Calculated properties

TaNb2Co2Mo (Cmmm)
functional: MACE-MPA-0 (machine-learned potential)
remark: without LO-TO splitting
ω_max(Γ): 192 cm-1

α-O2Pb, +3.6% shear, axes [001] and [100]
functional: PET-MAD-S 1.6 (machine-learned potential)
remark: without LO-TO splitting
ω_max(Γ): 623 cm-1
experiment: unstrained O2Pb (P42/mnm): highest zone-centre phonon 653 cm⁻¹ (Raman)

Ruddlesden-Popper Fe2O6Sr3, +3% shear, axes [001] and [110]
functional: DFT (PBEsol)
remark: not the ground state; without LO-TO splitting
ω_max(Γ): 562 cm-1

ordered Hg0.5Zn0.5S0.75Se0.25 (R3m)
functional: DFT (PBEsol)
remark: without LO-TO splitting
ω_max(Γ): 321 cm-1

S2TeZn3 (I-4m2)
functional: Stillinger-Weber (force field)
remark: without LO-TO splitting
ω_max(Γ): 442 cm-1

As2La6PSb3 (C2/m)
functional: DFT (PBEsol)
remark: without LO-TO splitting
ω_max(Γ): 207 cm-1

CsF2 (I4/mmm), +1.8% shear strain between [110] and [001]
functional: HSE06 hybrid DFT
remark: doubtful: the cell may not be fully relaxed; without LO-TO splitting
ω_max(Γ): 305 cm-1

MoRu2Zn (Fm-3m), at 10 GPa
functional: DFT (PBEsol)
remark: without LO-TO splitting
ω_max(Γ): 248 cm-1

zinc-blende BeSe, +1.5% shear, axes [001] and [110]
functional: DFT (PBEsol)
remark: without LO-TO splitting
ω_max(Γ): 515 cm-1
experiment: BeSe (F-43m): highest zone-centre phonon 501 cm⁻¹ (film, Raman scattering)

InY2Zn (P4/mmm), +2.4% axial strain along [001] at fixed cross-section
functional: HISS
remark: without LO-TO splitting
ω_max(Γ): 151 cm-1

ordered Mg0.25Hg0.25Zn0.5S (I-42m)
functional: r2SCAN meta-GGA
remark: without LO-TO splitting
ω_max(Γ): 375 cm-1

MoP (P-6m2), +1.6% uniaxial strain along [1-100]
functional: HSE06 hybrid DFT
remark: without LO-TO splitting
ω_max(Γ): 421 cm-1
experiment: unstrained MoP (P-6m2): highest zone-centre phonon 409 cm⁻¹ (single crystal, Raman at room temperature)